With Boltzmann equation in r²SCAN, we obtain for stannite-type CuZn₂InS₄ a relative coherence contribution to the lattice thermal conductivity at 300 K (BTE, r2SCAN) of 1.30 %, a κ_L anisotropy (max/min) at 300 K from the r²SCAN phonon BTE of 1.01, a 300 K lattice thermal conductivity (LTC) in the lowest-κ direction from r2SCAN Boltzmann transport calculations of 13.44 W/(m·K), a r2SCAN average phonon linewidth-to-frequency ratio at 300 K of 1.5 % and a lattice thermal conductivity (κ_xx + κ_yy + κ_zz)/3 at 300 K (r2SCAN, BTE) of 13.55 W/(m·K). Calculations on AgCuZnSnTe₄ in I4̄ with Boltzmann equation in r²SCAN yield a relative coherence contribution to the lattice thermal conductivity at 300 K (BTE, r2SCAN) of 2.26 % and a r2SCAN average phonon linewidth-to-frequency ratio at 300 K of 2.1 %. With Boltzmann equation in r²SCAN, we obtain for Li₂PbGeO₄ in I4̄2m a relative coherence contribution to the lattice thermal conductivity at 300 K (BTE, r2SCAN) of 18.26 %, a κ_L anisotropy (max/min) at 300 K from the r²SCAN phonon BTE of 1.42, a lowest directional κ_L at 300 K (r2SCAN) of 1.92 W/(m·K), an average frequency-normalised phonon linewidth at 300 K (Boltzmann transport, r2SCAN) of 5.63 % and a lattice thermal conductivity (κ_xx + κ_yy + κ_zz)/3 at 300 K (r2SCAN, BTE) of 2.45 W/(m·K). Calculations on MgCd₃Te₄ in Amm2 with Boltzmann equation in r²SCAN+rVV10 yield a relative coherence contribution to the lattice thermal conductivity at 300 K (BTE, r2SCAN) of 1.91 %, a κ_L anisotropy (max/min) at 300 K from the r²SCAN phonon BTE of 1.12, a 300 K lattice thermal conductivity (LTC) in the lowest-κ direction from r2SCAN Boltzmann transport calculations of 3.69 W/(m·K), an average frequency-normalised phonon linewidth at 300 K (Boltzmann transport, r2SCAN) of 1.90 % and a lattice thermal conductivity (κ_xx + κ_yy + κ_zz)/3 at 300 K (r2SCAN, BTE) of 3.92 W/(m·K). With Boltzmann equation in r²SCAN, we obtain for Ca₃UO₆ in R3̄ a relative coherence contribution to the lattice thermal conductivity at 300 K (BTE, r2SCAN) of 6.80 %, a κ_L anisotropy (max/min) at 300 K from the r²SCAN phonon BTE of 1.05, a 300 K lattice thermal conductivity (LTC) in the lowest-κ direction from r2SCAN Boltzmann transport calculations of 6.03 W/(m·K), a r2SCAN average phonon linewidth-to-frequency ratio at 300 K of 1.6 % and a lattice thermal conductivity (κ_xx + κ_yy + κ_zz)/3 at 300 K (r2SCAN, BTE) of 6.22 W/(m·K). Calculations on Ba₂TiO₄ in P2₁/c with Boltzmann equation in r²SCAN yield a relative coherence contribution to the lattice thermal conductivity at 300 K (BTE, r2SCAN) of 29.37 %, a κ_L anisotropy (max/min) at 300 K from the r²SCAN phonon BTE of 1.48, a 300 K lattice thermal conductivity (LTC) in the lowest-κ direction from r2SCAN Boltzmann transport calculations of 1.05 W/(m·K), an average frequency-normalised phonon linewidth at 300 K (Boltzmann transport, r2SCAN) of 4.85 % and a lattice thermal conductivity (κ_xx + κ_yy + κ_zz)/3 at 300 K in r2SCAN of 1.25 W/(m·K). Calculations on MgSb₄Te₇ in P3̄m1 with Boltzmann equation in r²SCAN+rVV10 yield a relative coherence contribution to the lattice thermal conductivity at 300 K (BTE, r2SCAN) of 15.13 %, an average frequency-normalised phonon linewidth at 300 K (Boltzmann transport, r2SCAN) of 3.53 % and a lattice thermal conductivity (κ_xx + κ_yy + κ_zz)/3 at 300 K (r2SCAN, BTE) of 1.26 W/(m·K). With Boltzmann equation in r²SCAN, we obtain for BaZn₂O₃ in Immm a relative coherence contribution to the lattice thermal conductivity at 300 K (BTE, r2SCAN) of 9.83 %, a κ_L anisotropy (max/min) at 300 K from the r²SCAN phonon BTE of 1.10, a 300 K lattice thermal conductivity (LTC) in the lowest-κ direction from r2SCAN Boltzmann transport calculations of 3.94 W/(m·K), an average frequency-normalised phonon linewidth at 300 K (Boltzmann transport, r2SCAN) of 4.79 % and a lattice thermal conductivity (κ_xx + κ_yy + κ_zz)/3 at 300 K in r2SCAN of 4.09 W/(m·K). Calculations on Bi₂MgTe₄ in R3̄m with Boltzmann equation in r²SCAN+rVV10 yield a relative coherence contribution to the lattice thermal conductivity at 300 K (BTE, r2SCAN) of 7.88 %, a κ_L anisotropy (max/min) at 300 K from the r²SCAN phonon BTE of 3.07, a 300 K lattice thermal conductivity (LTC) in the lowest-κ direction from r2SCAN Boltzmann transport calculations of 0.61 W/(m·K) and an average frequency-normalised phonon linewidth at 300 K (Boltzmann transport, r2SCAN) of 3.63 %. With Boltzmann equation in r²SCAN, we obtain for CaMg2As2 in P-3m1 a relative coherence contribution to the lattice thermal conductivity at 300 K (BTE, r2SCAN) of 1.34 %, a κ_L anisotropy (max/min) at 300 K from the r²SCAN phonon BTE of 1.23, a 300 K lattice thermal conductivity (LTC) in the lowest-κ direction from r2SCAN Boltzmann transport calculations of 5.97 W/(m·K), an average frequency-normalised phonon linewidth at 300 K (Boltzmann transport, r2SCAN) of 1.03 %, a lattice thermal conductivity (κ_xx + κ_yy + κ_zz)/3 at 300 K (r2SCAN, BTE) of 6.87 W/(m·K) and an average lattice thermal conductivity at 300 K for a grain size of 20 nm (r2SCAN) of 2.96 W/(m·K). With Boltzmann equation in r²SCAN+rVV10, we obtain for Zn₂GeSiP₄ in I4̄ a relative coherence contribution to the lattice thermal conductivity at 300 K (BTE, r2SCAN) of 0.30 %, a κ_L anisotropy (max/min) at 300 K from the r²SCAN phonon BTE of 1.07, a 300 K lattice thermal conductivity (LTC) in the lowest-κ direction from r2SCAN Boltzmann transport calculations of 31.17 W/(m·K), an average frequency-normalised phonon linewidth at 300 K (Boltzmann transport, r2SCAN) of 0.75 % and an isotropically averaged lattice contribution to the thermal conductivity at 300 K (vdW-corrected r2SCAN) of 32.6 W/(m·K). Calculations on CaO₃ in Aea2 with Boltzmann equation in r²SCAN yield a relative coherence contribution to the lattice thermal conductivity at 300 K (BTE, r2SCAN) of 13.38 %, a κ_L anisotropy (max/min) at 300 K from the r²SCAN phonon BTE of 1.14, a 300 K lattice thermal conductivity (LTC) in the lowest-κ direction from r2SCAN Boltzmann transport calculations of 2.76 W/(m·K), a r2SCAN average phonon linewidth-to-frequency ratio at 300 K of 5.7 % and a lattice thermal conductivity (κ_xx + κ_yy + κ_zz)/3 at 300 K in r2SCAN of 3 W/(m·K). With Boltzmann equation in r²SCAN, we obtain for Cs₂SiAs₂ in Ibam a relative coherence contribution to the lattice thermal conductivity at 300 K (BTE, r2SCAN) of 6.19 %, a κ_L anisotropy (max/min) at 300 K from the r²SCAN phonon BTE of 5.49, a 300 K lattice thermal conductivity (LTC) in the lowest-κ direction from r2SCAN Boltzmann transport calculations of 0.39 W/(m·K), an average frequency-normalised phonon linewidth at 300 K (Boltzmann transport, r2SCAN) of 3.02 %, a lattice thermal conductivity (κ_xx + κ_yy + κ_zz)/3 at 300 K (r2SCAN, BTE) of 1.03 W/(m·K) and an average lattice thermal conductivity at 300 K for a grain size of 50 nm (r2SCAN) of 0.8 W/(m·K). Experiment gives ZnGa2O4 (Fd-3m) a thermal conductivity of 22.9 W/(m K) (single crystal, 295 K, 2-omega method). With Boltzmann equation in r²SCAN, we obtain for cubic spinel ZnGa₂O₄ a relative coherence contribution to the lattice thermal conductivity at 300 K (BTE, r2SCAN) of 3.30 %, a κ_L anisotropy (max/min) at 300 K from the r²SCAN phonon BTE of 1.00, a lowest directional κ_L at 300 K (r2SCAN) of 23.7 W/(m·K), an average frequency-normalised phonon linewidth at 300 K (Boltzmann transport, r2SCAN) of 1.54 % and a lattice thermal conductivity (κ_xx + κ_yy + κ_zz)/3 at 300 K (r2SCAN, BTE) of 23.68 W/(m·K). Calculations on Ga₄Se₃S in P6₃mc with Boltzmann equation in r²SCAN+rVV10 yield a relative coherence contribution to the lattice thermal conductivity at 300 K (BTE, r2SCAN) of 0.26 %, a κ_L anisotropy (max/min) at 300 K from the r²SCAN phonon BTE of 26.83, a 300 K lattice thermal conductivity (LTC) in the lowest-κ direction from r2SCAN Boltzmann transport calculations of 0.94 W/(m·K), an average frequency-normalised phonon linewidth at 300 K (Boltzmann transport, r2SCAN) of 0.68 % and a lattice thermal conductivity (κ_xx + κ_yy + κ_zz)/3 at 300 K (r2SCAN, BTE) of 17.11 W/(m·K). Calculations on KGaSb₄ in Pnma with Boltzmann equation in r²SCAN yield a relative coherence contribution to the lattice thermal conductivity at 300 K (BTE, r2SCAN) of 5.26 %, a κ_L anisotropy (max/min) at 300 K from the r²SCAN phonon BTE of 4.60, a lowest directional κ_L at 300 K (r2SCAN) of 0.645 W/(m·K), an average frequency-normalised phonon linewidth at 300 K (Boltzmann transport, r2SCAN) of 1.65 % and a lattice thermal conductivity (κ_xx + κ_yy + κ_zz)/3 at 300 K (r2SCAN, BTE) of 1.42 W/(m·K). With Boltzmann equation in r²SCAN+rVV10, we obtain for Mg₂ZnAs₂ in P3m1 a relative coherence contribution to the lattice thermal conductivity at 300 K (BTE, r2SCAN) of 9.99 %, a κ_L anisotropy (max/min) at 300 K from the r²SCAN phonon BTE of 1.66, a 300 K lattice thermal conductivity (LTC) in the lowest-κ direction from r2SCAN Boltzmann transport calculations of 1.43 W/(m·K), an average frequency-normalised phonon linewidth at 300 K (Boltzmann transport, r2SCAN) of 3.56 % and an isotropically averaged lattice contribution to the thermal conductivity at 300 K (vdW-corrected r2SCAN) of 2.07 W/(m·K). With Boltzmann equation in r²SCAN, we obtain for Cd₂GeSe₄ in I4̄2m a relative coherence contribution to the lattice thermal conductivity at 300 K (BTE, r2SCAN) of 2.23 %, a κ_L anisotropy (max/min) at 300 K from the r²SCAN phonon BTE of 1.50, a 300 K lattice thermal conductivity (LTC) in the lowest-κ direction from r2SCAN Boltzmann transport calculations of 2.46 W/(m·K), an average frequency-normalised phonon linewidth at 300 K (Boltzmann transport, r2SCAN) of 2.06 % and a lattice thermal conductivity (κ_xx + κ_yy + κ_zz)/3 at 300 K in r2SCAN of 2.87 W/(m·K). With Boltzmann equation in r²SCAN+rVV10, we obtain for InGeSe₃ in P3̄1m a relative coherence contribution to the lattice thermal conductivity at 300 K (BTE, r2SCAN) of 3.65 %, a κ_L anisotropy (max/min) at 300 K from the r²SCAN phonon BTE of 3.55, a 300 K lattice thermal conductivity (LTC) in the lowest-κ direction from r2SCAN Boltzmann transport calculations of 1.29 W/(m·K), an average frequency-normalised phonon linewidth at 300 K (Boltzmann transport, r2SCAN) of 1.89 % and an isotropically averaged lattice contribution to the thermal conductivity at 300 K (vdW-corrected r2SCAN) of 3.47 W/(m·K). Calculations on AgNb₃O₈ in Ibam with Boltzmann equation in r²SCAN yield a relative coherence contribution to the lattice thermal conductivity at 300 K (BTE, r2SCAN) of 41.30 %, a r2SCAN anisotropy ratio (max/min) of the lattice thermal conductivity κ_L at 300 K of 1.25, a lowest directional κ_L at 300 K (r2SCAN) of 1.90 W/(m·K), a r2SCAN average phonon linewidth-to-frequency ratio at 300 K of 5.2 % and a lattice thermal conductivity (κ_xx + κ_yy + κ_zz)/3 at 300 K (r2SCAN, BTE) of 2.13 W/(m·K). Calculations on Mg₂InSbN₄ in Pmn2₁ with Boltzmann equation in r²SCAN yield a relative coherence contribution to the lattice thermal conductivity at 300 K (BTE, r2SCAN) of 0.24 %, a κ_L anisotropy (max/min) at 300 K from the r²SCAN phonon BTE of 1.64, a 300 K lattice thermal conductivity (LTC) in the lowest-κ direction from r2SCAN Boltzmann transport calculations of 37.26 W/(m·K), an average frequency-normalised phonon linewidth at 300 K (Boltzmann transport, r2SCAN) of 0.42 % and a lattice thermal conductivity (κ_xx + κ_yy + κ_zz)/3 at 300 K in r2SCAN of 48.8 W/(m·K). As measured, SnS (Pnma) has a thermal conductivity of 1.918 W/(m K) (polycrystal, 99% dense, 323 K, total conductivity from thermal diffusivity). With Boltzmann equation in r²SCAN+rVV10, we obtain for SnS in Pnma a relative coherence contribution to the lattice thermal conductivity at 300 K (BTE, r2SCAN) of 4.53 %, a κ_L anisotropy (max/min) at 300 K from the r²SCAN phonon BTE of 2.92, a κ_lat along the lowest-conductivity axis (T = 300 K, r2SCAN+rVV10) of 1.433 W/(m·K), a mode-averaged phonon linewidth normalized by frequency at 300 K in r2SCAN with van der Waals corrections of 2.2 % and a lattice thermal conductivity (κ_xx + κ_yy + κ_zz)/3 at 300 K (r2SCAN, BTE) of 2.47 W/(m·K). With Boltzmann equation in r²SCAN, we obtain for Sr2Ca2Sb2O in I4/mmm a relative coherence contribution to the lattice thermal conductivity at 300 K (BTE, r2SCAN) of 3.78 %, a κ_L anisotropy (max/min) at 300 K from the r²SCAN phonon BTE of 2.35, a 300 K lattice thermal conductivity (LTC) in the lowest-κ direction from r2SCAN Boltzmann transport calculations of 2.06 W/(m·K), an average frequency-normalised phonon linewidth at 300 K (Boltzmann transport, r2SCAN) of 2.88 % and a lattice thermal conductivity (κ_xx + κ_yy + κ_zz)/3 at 300 K in r2SCAN of 3.92 W/(m·K). Calculations on Zn2Sn2Sb3P in C2 with Boltzmann equation in r²SCAN+rVV10 yield a relative coherence contribution to the lattice thermal conductivity at 300 K (BTE, r2SCAN) of 1.00 %, a κ_L anisotropy (max/min) at 300 K from the r²SCAN phonon BTE of 1.08, a 300 K lattice thermal conductivity (LTC) in the lowest-κ direction from r2SCAN Boltzmann transport calculations of 10.17 W/(m·K), an average frequency-normalised phonon linewidth at 300 K (Boltzmann transport, r2SCAN) of 0.80 % and a lattice thermal conductivity (κ_xx + κ_yy + κ_zz)/3 at 300 K (r2SCAN, BTE) of 10.54 W/(m·K).